M'-type O4TaY, tantalum-site antimony, 1 in 4; HSE06 hybrid DFT; calculated widest gap near the Fermi level: 5.688 eV; calculated gap between filled and empty levels: 5.688 eV [experiment: O4TaY (P2/c): optical gap 5.1 eV (at an unstated temperature, from absorption and luminescence, on a powder)]
Pb2SnSTe2 (P-3m1), P substituting for S, 1 in 4; HSE06 hybrid DFT; calculated widest gap near the Fermi level: 0.248 eV; calculated gap between filled and empty levels: 0.000 eV
Hf2S7Se3Zr3, hafnium-site titanium (next to 2 S and 4 Se) in a sheet, 1 in 4; DFT (PBEsol) (remark: doubtful: it relaxed to a cell whose proportions differ from the given one's by over 8%); calculated widest gap near the Fermi level: 0.472 eV; calculated gap between filled and empty levels: 0.472 eV
orthorhombic Al2Ga3In3P8 (Pmm2), neutral aluminum antisite on the indium site (site 2 of 2), 64-atom cell; HSE06 hybrid DFT; calculated widest gap near the Fermi level: 2.226 eV; calculated gap between filled and empty levels: 2.226 eV
monoclinic Br4Te (C2/c), neutral helium interstitial defect, 30-atom cell; HSE06+D3(BJ); calculated widest gap near the Fermi level: 2.930 eV; calculated gap between filled and empty levels: 2.930 eV
monoclinic Ga2MnS2Se2 (C2); B3LYP; calculated widest gap near the Fermi level: 2.927 eV; calculated gap between filled and empty levels: 2.927 eV; largest spin moment on one atom: 4.401 μB
monoclinic AlAs3Ga2 (Cc), arsenic-site carbon (site 3 of 3), 1 in 24; HSE06 hybrid DFT; calculated widest gap near the Fermi level: 1.688 eV; calculated gap between filled and empty levels: 0.000 eV
triclinic S3SeTe2Zn6 (P1), sulfur-site arsenic (site 1 of 3), 1 in 6; mBJ; calculated widest gap near the Fermi level: 2.171 eV; calculated gap between filled and empty levels: 0.000 eV
hexagonal H3NNaO3P (P63), sodium-site strontium, 1 in 6; r2SCAN meta-GGA; calculated widest gap near the Fermi level: 5.531 eV; calculated gap between filled and empty levels: 0.000 eV
trigonal AgAlS2 (P3m1), silver-site cobalt, 11.1% Co; HSE06 hybrid DFT; calculated widest gap near the Fermi level: 1.929 eV; calculated gap between filled and empty levels: 1.929 eV; net spin moment of the cell: 2 μB; largest spin moment on one atom: 1.908 μB [experiment: AgAlS2 (I-42d): band gap 3.19 eV (the energy of the direct band-edge exciton, at 300 K, by thermoreflectance spectroscopy, on a single crystal)]
rhombohedral In2O3; M05-2X; calculated widest gap near the Fermi level: 6.474 eV; calculated gap between filled and empty levels: 6.474 eV [experiment: band gap 3.0 eV (corundum type, approximate)]
YAP (AlO3Y); evGW0@r2SCAN; calculated widest gap near the Fermi level: 8.288 eV; calculated gap between filled and empty levels: 8.288 eV
tetragonal AgBiBr6Cs2 (I4/mmm); HSE06 hybrid DFT; calculated widest gap near the Fermi level: 2.154 eV; calculated gap between filled and empty levels: 2.154 eV [experiment: AgBiBr6Cs2 (double perovskite, Fm-3m): band gap 2.19 eV]
In5AlP4As2 (Pm), Ge substituting for P (site 3 of 4), 1 in 16; HSE06 hybrid DFT; calculated widest gap near the Fermi level: 1.103 eV; calculated gap between filled and empty levels: 0.000 eV
orthorhombic BiFe2O6Sc (Amm2), neutral missing oxygen atom (next to 2 Fe and 1 Sc), 30-atom cell; DSH (remark: not the ground state); calculated widest gap near the Fermi level: 3.414 eV; calculated gap between filled and empty levels: 3.414 eV; net spin moment of the cell: 28 μB; largest spin moment on one atom: 4.210 μB
tetragonal LaO4V (I41/a); DFT (PBEsol); calculated widest gap near the Fermi level: 3.090 eV; calculated gap between filled and empty levels: 3.090 eV [experiment: LaO4V (monoclinic monazite, P21/c): band gap 3.5 eV (powder)]